{"compound": "hexagonal Ru5B2", "space_group": "P63/mmc, No. 194", "method": "r²SCAN", "theoretical density [g/cm³]": 10.78, "energy relative to competing phases [meV per atom]": 85, "cohesive energy (E_coh) [eV per atom]": 6.38, "electronic density of states at the Fermi level N(EF) [per eV per atom]": 0.48}
{"compound": "cubic BaSnF6", "space_group": "F-43m, No. 216", "method": "r²SCAN", "formation energy per atom [eV per atom]": -3.24}
{"compound": "orthorhombic K2Na3B3", "space_group": "Pmmm, No. 47", "method": "r²SCAN", "magnetic moment per atom [μB per atom]": 0.00}
{"compound": "orthorhombic Rb2PtCr2Te4", "space_group": "Fmmm, No. 69", "method": "r2SCAN+rVV10", "maximum magnetic moment on an individual atom [Bohr magnetons]": 3.54, "saturation magnetization [T]": 0.00, "min(E_non-FM) − EFM [meV per magnetic atom]": -72}
{"compound": "rhombohedral ScZr3O3N3", "space_group": "R-3, No. 148", "method": "r²SCAN", "theoretical density [g/cm³]": 5.31, "energy relative to competing phases [meV per atom]": 43, "cohesive energy (E_coh) [eV per atom]": 7.12}
{"compound": "tetragonal LiCaCuGeSe4", "space_group": "I-4, No. 82", "system": "(101) surface", "method": "r²SCAN", "remark": "may be polar", "γ_surf [J m-2]": 0.74}
{"compound": "monoclinic ZrRuO4", "space_group": "P2/c, No. 13", "method": "r²SCAN", "volume per atom [A^3/atom]": 11.5}
{"compound": "CuTi2SbO6", "space_group": "R3", "method": "r2SCAN+rVV10", "magnetic moment per atom [μB per atom]": 0.00}
{"compound": "triclinic Mn3S4", "space_group": "P-1, No. 2", "method": "r2SCAN+rVV10", "volume per atom [A^3/atom]": 17.9}
{"compound": "hexagonal TaMnFe3Ge", "space_group": "P63mc, No. 186", "method": "r²SCAN", "μ0H_a (r2SCAN, self-consistent) [T]": -2.3, "dimensionless magnetic hardness calculated self-consistently with r²SCAN": 0.00, "upper bound on (BH)_max from self-consistent r2SCAN [kJ/m³]": 0, "μ_0M (r2SCAN) [T]": 1.32}
{"compound": "monoclinic GaTi2TaO8", "space_group": "P21/m, No. 11", "method": "r2SCANh", "calculated direct band gap [eV]": 3.33, "theoretical density [g/cm³]": 6.21}
{"compound": "triclinic Ag5S3", "space_group": "P1, No. 1", "method": "r2SCAN+rVV10", "volume per atom [A^3/atom]": 19.4}
{"compound": "Sn4Ge", "space_group": "Imma", "system": "(105) surface", "method": "r²SCAN", "work function [eV]": 4.64}
{"compound": "monoclinic Ru2VO4F2", "space_group": "C2/m, No. 12", "method": "r2SCAN+U", "theoretical density [g/cm³]": 5.94, "energy relative to competing phases [meV per atom]": 180}
{"compound": "PdRuMoO6", "space_group": "P42nm", "method": "r²SCAN", "theoretical density [g/cm³]": 6.65, "energy relative to competing phases [meV per atom]": 108, "cohesive energy (E_coh) [eV per atom]": 5.01, "electronic density of states at the Fermi level N(EF) [per eV per atom]": 0.17}
{"compound": "hexagonal Mo2O3", "space_group": "P6322, No. 182", "method": "r2SCAN+U", "maximal altermagnetic spin-splitting energy [eV]": 0.30, "mean altermagnetic spin-splitting energy ⟨ΔE⟩ [eV]": 0.030, "stabilization energy of the best altermagnetic state over the best non-altermagnetic state [meV per magnetic atom]": 39.9}
{"compound": "Ni2B", "space_group": "Cmce", "method": "r²SCAN", "bulk modulus B [GPa]": 251, "experiment": "Ni2B (I4/mcm): bulk modulus = 236.8 GPa (powder, high-pressure X-ray diffraction)"}
{"compound": "La2Ni2Te5", "space_group": "C2", "method": "r2SCAN+rVV10", "remark": "the magnetic order is undecided", "magnetic moment per atom [μB per atom]": 0.01}
{"compound": "trigonal Fe2Co", "space_group": "P-3m1, No. 164", "method": "r²SCAN", "magnetic moment per atom [μB per atom]": 2.44}
{"compound": "trigonal CoPtGa2Te6", "space_group": "P-3m1, No. 164", "method": "r2SCAN+rVV10", "remark": "the magnetic order is undecided", "magnetic moment per atom [μB per atom]": 0.05}
{"compound": "Mn2VO5", "space_group": "C2/c", "method": "r2SCAN+U", "maximum magnetic moment on an individual atom [Bohr magnetons]": 4.11, "saturation magnetization [T]": 0.00, "min(E_non-FM) − EFM [meV per magnetic atom]": -12.5}
{"compound": "orthorhombic Zr2Ir3Pt3", "space_group": "Pmmm, No. 47", "method": "r²SCAN", "bulk modulus B [GPa]": 267}
{"compound": "In4WO5", "space_group": "C2/m", "method": "r²SCAN", "formation energy per atom [eV per atom]": -1.46}
{"compound": "monoclinic NiAu2As2", "space_group": "P21/c, No. 14", "method": "r2SCAN+rVV10", "volume per atom [A^3/atom]": 18.0}